Calculated properties

* V3Mn3Tl4O12 [F222]: PBE+U net magnetic moment μ 0.3 μB per atom
* monoclinic LaTaO4 [P2_1/c], -0.5% uniaxial strain along [010]: r2SCAN (remark: doubtful) average electron effective mass 1.00 m_e
* rock salt SmO, at 3 GPa: LAK V/N 16 A^3/atom; vs expt.: SmO (Fm-3m) at ambient pressure: volume 15.52 Å³/atom (diffraction)
* Sn3GeTe8 [P2/m]: PBE+D3(BJ) DOS near E_F (about ±0.4 eV) 0.558 states/eV per atom